DFT results

Y2TaNbO8 in C2, -3% uniaxial strain along [010]
functional: PW91
volume per atom: 12 Å³ per atom

B2 TiAu in Pm3̄m
functional: PBE
volume per atom: 18 Å³ per atom
experiment: volume = 17.23 Å³/atom (diffraction)

Mg₂TiGeO₆ in R3, at a pressure of 10 GPa
functional: r2SCAN
volume per atom: 9 Å³ per atom

Al3PAs2 in Imm2
functional: r2SCAN
volume per atom: 22 Å³ per atom